At the AM05 level, the (101) ScGe surface (I4₁/amd) (7.6-Å-thick slab) shows an electron work function of 2.5 eV.

According to PBEsol, the (100) CaIrSn₃ surface (I4mm) (4.7-Å-thick slab) has an electron work function of 4.0 eV.

According to SOGGA, the (101̄0) Nb₂FeGa₃ surface (P6₃/mmc) (8.7-Å-thick slab) has an electron work function of 4.0 eV.

At the PBEsol level, the (112̄0) BaMgZn₂Ga₂ surface (P3̄m1) (6.6-Å-thick slab) shows an electron work function of 3.5 eV.

According to PBEsol, the (101̄0) La₃RhPt₂Sn₃ surface (P6̄2m) (13.1-Å-thick slab) has an electron work function of 2.8 eV.

According to HSE06, the (110) TiPd₂Zn₃ surface (P4mm) (4.5-Å-thick slab) has an electron work function of 4.4 eV.

At the N12 level, the (11-20) surface of Ti4AlSiC2 (P-6m2) (7.6 Å film) shows an electron work function of 3.0 eV.

At the r²SCAN+D3(BJ)-ATM level, the (001) SrZn surface (Pnma) (9.3-Å-thick slab) shows an electron work function of 2.7 eV.

At the mBEEF level, the (010) Ru₃Pt₂Ag surface (Cm) (5.4-Å-thick slab) shows an electron work function of 5.0 eV.

According to r2SCAN, the (111) L12 TaRh₃ surface (17.8-Å-thick slab) has an electron work function of 4.9 eV.

According to r2SCAN, the (100) YRh₂Zn₄ surface (P4₂/mnm) (14.7-Å-thick slab) has an electron work function of 4.1 eV.

At the TM level, a nanosheet of TaSeTe (P3m1) (4L) (remark: doubtful) shows an electron work function of 4.8 eV.

According to HSE06, the (001) PdBiAs surface (P2₁3) (12.7-Å-thick slab) has an electron work function of 4.5 eV.

According to vdW-DF3-opt2, the (001) A15 Cr surface (6.2-Å-thick slab) has an electron work function of 5.0 eV. Experiment gives Cr (Im-3m) a work function of 4.5 eV.

At the HSE06 level, the (100) LaAu₂GaSi surface (P4/nmm) (6.5-Å-thick slab) (remark: doubtful) shows an electron work function of 3.9 eV.

According to LDA, the (10-10) surface of Sc6ZnBi2 (P-62m) (13.5 Å film) has an electron work function of 3.6 eV.

At the optB88-vdW level, a slab cut parallel to the (101̄0) plane of YRhZn (thickness: approx. 12 Å, indexing: ordered cell, substitution: Pd for outermost Rh) shows an electron work function of 3.4 eV.

According to r²SCAN+SOC, the (100) MoIr₂ surface (Pnma) (7.1-Å-thick slab) has an electron work function of 5.0 eV.

At the OFR2 level, the (100) Ti₄CO₅ surface (C2/m) (12.2-Å-thick slab) shows an electron work function of 3.2 eV.

At the r²SCAN+SOC level, the (100) ZrTa₂WC₄ surface (I4̄m2) (4.5-Å-thick slab) shows an electron work function of 3.1 eV.

At the PBEsol level, the (110) Ti₂MoCu surface (Fm3̄m) (4.3-Å-thick slab) shows an electron work function of 4.3 eV.

According to HSE12, the (100) IrCuZnGa surface (I4̄m2) (7.6-Å-thick slab) (remark: doubtful) has an electron work function of 4.4 eV.

At the r²SCAN+rVV10 level, the (001) CoPd₂ surface (I4/mmm) (16.6-Å-thick slab) shows an electron work function of 4.8 eV.

According to PBEsol, a slab cut parallel to the (112̄0) plane of Ni₂AgIn₂ (~9 Å thick) has an electron work function of 4.4 eV.

At the r2SCAN level, the (100) Pt₂Ni surface (I4/mmm) (4.1-Å-thick slab) shows an electron work function of 4.8 eV.

At the WC level, a slab cut parallel to the (101̄0) plane of MoPd₅ (~8 Å slab cut parallel to the {11-20} planes of the hexagonal parent structure) shows an electron work function of 4.7 eV.

According to HSE06, the (101) ScZr₄In₅ surface (P4/mmm) (9.3-Å-thick slab) has an electron work function of 3.6 eV.

At the HSEsol level, the (010) TiV₆Mo₅ surface (Cmmm) (19.4-Å-thick slab) shows an electron work function of 4.9 eV.

At the PBEsol level, the (110) surface of Ba2YOsO6 (Fm-3m) (5.9 Å film) (remark: not the ground state) shows an electron work function of 3.0 eV.

According to HSE12, the (010) V₄NiGa surface (Cmmm) (6.2-Å-thick slab) (remark: doubtful) has an electron work function of 4.4 eV.

At the PBEsol level, the (100) BaAuZn₂Si surface (I4mm) (4.4-Å-thick slab) shows an electron work function of 3.2 eV.

At the r2SCAN level, the (010) Ni₃AgSn₃ surface (Cm) (6.1-Å-thick slab) shows an electron work function of 4.5 eV.